First-principles data

Q: What does BLYP give for chalcopyrite AgInSe2 (space group I-42d)?
A: The length of lattice vector a is 6.337 Å and the c-axis length is 12.327 Å.
Experimentally, it has a = 6.09 Å (chalcopyrite, 300 K).

Q: What does r²SCAN+D4 give for pseudo-hollandite Cr<sub>5</sub>TlSe<sub>8</sub>?
A: The length of lattice vector a is 18.806 Å, the unit cell dimension b is 3.675 Å, the c-axis length is 9.088 Å and the angle β between lattice vectors a and c is 104.77 degrees.
In experiments on it, a = 18.699, b = 3.594, c = 8.942 Å (diffraction, on the paper's own axes).

Q: What does AM05 give for Co2Si (space group Pnma)?
A: The length of lattice vector a is 4.790 Å, the unit cell dimension b is 3.666 Å and the c-axis length is 6.965 Å.
Measurements on Co2Si (Pnma) find a = 4.918, b = 3.738, c = 7.109 Å (diffraction, on the paper's own axes).

Q: What does B3LYP give for chalcopyrite InAgTe<sub>2</sub>?
A: The length of lattice vector a is 6.661 Å and the c-axis length is 13.063 Å.
In the lab, it shows a = 6.42, c = 12.59 Å (chalcopyrite, 298 K).

Task: estimate the B3LYP result for δ-Er2S3 (space group P21/m).
Answer: length of lattice vector a 10.175 Å, unit cell dimension b 4.039 Å, c-axis length 17.770 Å and angle β between lattice vectors a and c 98.59 degrees

Q: What does DFT-LDA give for YCd<sub>4</sub>O<sub>10</sub>B<sub>3</sub> (space group No. 8)?
A: The length of lattice vector a is 7.802 Å, the unit cell dimension b is 15.468 Å, the c-axis length is 3.441 Å and the angle β between lattice vectors a and c is 99.71 degrees.

Q: What does GGA-PBEsol give for GaBa<sub>2</sub>Se<sub>4</sub> (space group No. 14)?
A: The length of lattice vector a is 13.130 Å, the unit cell dimension b is 6.399 Å, the c-axis length is 20.411 Å and the angle β between lattice vectors a and c is 104.28 degrees.
In experiments on it, a = 13.239, b = 6.431, c = 20.643 Å (single crystal, single-crystal X-ray diffraction, on the paper's own axes).

Q: What does vdW-DF3-opt2 give for hcp Gd?
A: The length of lattice vector a is 3.570 Å and the c-axis length is 5.691 Å.
In experiments on it, a = 3.634, c = 5.781 Å (α, hP2, 298 K).

Q: What does revTPSS give for A15 Nb<sub>3</sub>Ge?
A: The length of lattice vector a is 5.114 Å.
Experimentally, Nb3Ge (Pm-3n) has a = 5.168 Å (cubic, X-ray diffraction).

Task: estimate the rVV10 result for α-NbO<sub>2</sub>.
Answer: length of lattice vector a 13.830 Å and c-axis length 6.095 Å
When it is measured, a = 13.71, c = 5.985 Å (tetragonal, distorted rutile superstructure, X-ray diffraction).

Q: What does optB86b-vdW give for Cs5P5Se12 (space group P-4)?
A: The length of lattice vector a is 13.792 Å and the c-axis length is 7.539 Å.
As measured, it has a = 13.968, c = 7.546 Å (292 K, diffraction).

Q: What does DFT-LDA give for Cr<sub>2</sub>K<sub>3</sub>P<sub>3</sub>S<sub>12</sub> (space group No. 14) (remark: it relaxed far from the starting structure)?
A: The length of lattice vector a is 9.461 Å, the unit cell dimension b is 11.643 Å, the c-axis length is 18.739 Å and the angle β between lattice vectors a and c is 113.29 degrees.